{"formula": "ZnCd4SSe4", "sg": "Imm2", "case": "shear strain of +1.5% between the [100] and [010] directions", "xc": "HSE", "calculated band gap [eV]": 1.61}
{"formula": "MgCu2GeSeTe3", "sg": "Cm", "case": "with the lattice vectors of MgCu2SiSeTe3", "xc": "r²SCAN50", "calculated band gap [eV]": 3.23}
{"formula": "ZnGeO3", "sg": "P-1", "case": "with the lattice vectors of ZnTiO3", "xc": "HISS", "calculated band gap [eV]": 4.99}
{"formula": "NaZnBN2", "sg": "I-4m2", "xc": "RS-DDH", "calculated band gap [eV]": 3.50}
{"formula": "Mg2SiO4", "sg": "Cmc2_1", "xc": "HSE12", "calculated band gap [eV]": 7.32, "measured": "Mg2SiO4 (forsterite, Pnma): band gap 8.8 eV (298 K, approximate value)"}
{"formula": "Au3VSSe3", "sg": "R3m", "xc": "HSE", "calculated band gap [eV]": 1.29}
{"formula": "ZnSnAs2", "sg": "I-42d", "case": "on the lattice of ZnSnP2", "xc": "r²SCAN", "calculated band gap [eV]": 0.89, "measured": "unstrained ZnSnAs2 (I-42d): band gap 0.7 eV (polycrystal, thermal gap from Arrhenius slope of high-temperature conductivity)"}
{"formula": "Sr2Ti2SnO8", "sg": "C2/m", "xc": "evGW0@r²SCAN", "calculated band gap [eV]": 5.69}
{"formula": "2H-SnS2", "sg": "P-3m1", "case": "+4.5% shear strain between [11-20] and [1-100]", "xc": "r²SCAN+D3(BJ)", "calculated band gap [eV]": 1.53, "measured": "unstrained SnS2 (berndtite, P-3m1): band gap 2.1 eV"}
{"formula": "PdSi2", "sg": "Fm-3m", "case": "with the lattice vectors of PdAl2", "xc": "GGA-PBEsol", "calculated band gap [eV]": 0.00}
{"formula": "Pt2Cu3", "sg": "R-3m", "case": "(0001)-plane biaxial strain: -2.4%", "xc": "vdW-DF-C09", "calculated band gap [eV]": 0.00}
{"formula": "LaAgSe2", "sg": "P2/m", "xc": "LDA", "calculated band gap [eV]": 1.69}
{"formula": "SrCaYAgSe4", "sg": "P2/m", "case": "ε_biax = +1.6% in the (001) plane, all other strains zero", "xc": "mTASK", "calculated band gap [eV]": 2.45}
{"formula": "In3Al2P2As3", "sg": "Imm2", "xc": "HSE", "calculated band gap [eV]": 1.47}
{"formula": "Lu3Se2SF3", "sg": "R32", "xc": "HSE", "calculated band gap [eV]": 2.68}
{"formula": "MoPtS3Te", "sg": "P3m1", "xc": "HISS", "calculated band gap [eV]": 0.00}
{"formula": "ZrS2", "sg": "R-3m", "case": "-1.5% biaxial strain in the (0001) plane", "xc": "GW (G0W0 from r²SCAN)", "calculated band gap [eV]": 1.67, "measured": "unstrained ZrS2 (phase not stated): band gap 1.68 eV (indirect)"}
{"formula": "HfNbCSn", "sg": "P-6m2", "xc": "HSE", "calculated band gap [eV]": 0.00}
{"formula": "Cu3TaS3Te", "sg": "R3m", "xc": "r²SCAN+D3(BJ)", "calculated band gap [eV]": 1.76}
{"formula": "Y2Sc2Se3S", "sg": "Pm", "xc": "HSE", "calculated band gap [eV]": 0.00}
{"formula": "Y2S3", "sg": "P-3m1", "xc": "DSH", "calculated band gap [eV]": 3.02, "measured": "Y2S3 (monoclinic, P21/m): band gap 2.58 eV"}
{"formula": "ordered KBr0.5I0.5", "sg": "R-3m", "xc": "WC", "calculated band gap [eV]": 3.72}
{"formula": "γ′-GaSe", "sg": "R-3m", "case": "ε_biax = -4.5% in the (0001) plane, all other strains zero", "xc": "HSEsol", "calculated band gap [eV]": 2.13, "measured": "unstrained GaSe (phase not stated): band gap 2.13 eV (0 K)"}
{"formula": "In3AlO6", "sg": "R-3", "xc": "HSE", "calculated band gap [eV]": 3.38}
{"formula": "KLi2Ag2NBr2", "sg": "R-3m", "xc": "M06-SX", "calculated band gap [eV]": 1.70}
{"formula": "Rb3TlCl4", "sg": "I4/mmm", "case": "(100)-plane biaxial strain: +3%", "xc": "DD-RSH-CAM", "calculated band gap [eV]": 6.66}
{"formula": "Hf3TaAl2", "sg": "P-3m1", "xc": "HSE", "calculated band gap [eV]": 0.00}
{"formula": "CsKAuP", "sg": "Ama2", "case": "with the lattice vectors of RbKAuP", "xc": "HSE", "calculated band gap [eV]": 1.64}
{"formula": "In3Cr2NiO6", "sg": "C2/m", "xc": "r²SCAN", "remark": "not the ground state", "calculated band gap [eV]": 0.00}
{"formula": "Ti2SnN", "sg": "R-3m", "case": "with the lattice vectors of Ti2GeN", "xc": "HSE", "calculated band gap [eV]": 0.00}
{"formula": "HfZn2", "sg": "P6/mmm", "xc": "r²SCAN", "calculated band gap [eV]": 0.00, "measured": "HfZn2 (cubic Laves, MgCu2 type, Fd-3m): band gap 0 eV (a metal, no gap)"}
{"formula": "Au3AgZn4", "sg": "R-3m", "case": "+1.12% shear strain between [0001] and [11-20]", "xc": "r²SCAN", "calculated band gap [eV]": 0.00}